Experimentally, Na2IrO3 (C2/m) has a = 5.427, b = 9.395, c = 5.614 Å (monoclinic honeycomb, single crystal, x-ray diffraction, on the paper's own axes). At the PBEsol level, monoclinic Na2IrO3 (C2/m, #12) shows a lattice constant a of 5.468 Å, a lattice constant b of 9.439 Å, a lattice constant c of 5.560 Å and a cell angle β of 109.56 degrees.
According to PBEsol, half-Heusler HfNiSn has an elastic constant C33 of 264 GPa, an elastic constant C44 of 79.0 GPa and an elastic constant C66 of 79.0 GPa.